First-principles data

Crystal  Symmetry  Functional  Volume [Å³ per atom]  lab value
Nb3Ga2  P4/mbm  r2SCAN  16.7  volume 16.77 Å³/atom (diffraction)